Simulation summary

According to PBE0, MgZn2Se2Te in P3m1, trigonal has a calculated band gap Eg of 2.53 eV.
According to DFT-PBEsol, nickel monoboride (NiB) in Cmcm, orthorhombic (ε_biax = -3.6% in the (100) plane, all other strains zero) has a calculated band gap Eg of 0.00 eV. Measurements on unstrained NiB (Cmcm) find a band gap of 0 eV (metallic, no gap).
At the PBEsol+SOC level, indium(II) telluride (InTe) in Fm-3m, cubic shows a calculated band gap Eg of 0.00 eV. Experiment gives InTe (I4/mcm) a band gap of 0.22 eV (polycrystal, optical absorption).
At the DFT (LDA) level, baria (BaO) in Fm-3m, cubic (with the lattice vectors of SrO) shows a calculated band gap Eg of 0.78 eV. When unstrained BaO (cubic, Fm-3m) is measured, the band gap is 3.8 eV (300 K).
At the PBE0 level, LiScS2 in R-3m, rhombohedral ([1-100] axis strained uniaxially by +0.75%) shows a calculated band gap Eg of 3.15 eV.
At the PBE0 level, rock-salt BaTe in Fm-3m shows a calculated band gap Eg of 2.66 eV.
According to DFT-PBE, Zr2AlN MAX phase has a calculated band gap Eg of 0.00 eV.
At the DFT (LDA) level, ScAlN2 in R-3m (+0.8% biaxial strain in the (0001) plane) shows a calculated band gap Eg of 0.64 eV.
According to DFT-r2SCAN, Li4IBr3 in Pm-3m, cubic has a calculated band gap Eg of 5.76 eV.
According to DFT-PBEsol, MgZn3 in P6_3/mmc, hexagonal has a calculated band gap Eg of 0.00 eV.
At the rSCAN level, zinc-blende GaP in F-43m (+1.5% biaxial strain in the (001) plane, other dimensions held) shows a calculated band gap Eg of 1.80 eV. In experiments on GaP (F-43m), the band gap is 2.25 eV (p-type).
According to DFT-HSE06, tetragonal lead titanium oxide (P = 10 GPa) has a calculated band gap Eg of 2.68 eV.
According to DFT-PBEsol, L12 Au3Pd has a calculated band gap Eg of 0.00 eV.
At the WC level, LaHg2 in P6/mmm shows a calculated band gap Eg of 0.00 eV.
At the DFT (LDA) level, alpha-ditantalum carbide in P-3m1, trigonal (P = 6 GPa) shows a calculated band gap Eg of 0.00 eV. Measurements on Ta2C (P-3m1) at ambient pressure find a band gap of 0 eV (a metal, no gap).
At the DFT-PBEsol level, AlB2P2As in I-4m2 (+0.5% uniaxial strain along [001]) shows a calculated band gap Eg of 0.42 eV.
At the DFT (LDA) level, ScGa2YN4 in Cmmm shows a calculated band gap Eg of 0.00 eV.
According to WC, PdSiGe in I-4m2, tetragonal (with the lattice vectors of PdPtGe) has a calculated band gap Eg of 0.00 eV.
At the HSE06@PBE level, zincblende zinc monoselenide ((001) plane strained biaxially by -2.4%) shows a calculated band gap Eg of 2.40 eV. In the lab, unstrained ZnSe (zincblende, F-43m) shows a band gap of 2.7 eV (298 K).
According to DFT-PBEsol, In2AlNP2 in Imm2, orthorhombic (with the lattice vectors of Ga2AlNP2) has a calculated band gap Eg of 0.58 eV.
At the DFT (LDA) level, NbAlN2 in P3m1 shows a calculated band gap Eg of 0.00 eV.
At the DFT-HSE06 level, B2AsN in P-4m2 shows a calculated band gap Eg of 0.63 eV.
According to HSE06@PBE, cubic boron antimonide has a calculated band gap Eg of 1.26 eV.
According to GW (G0W0@PBE), 3C-SiC in F-43m has a calculated band gap Eg of 2.22 eV. Measurements on it find a band gap of 2.4 eV (3C, 300 K).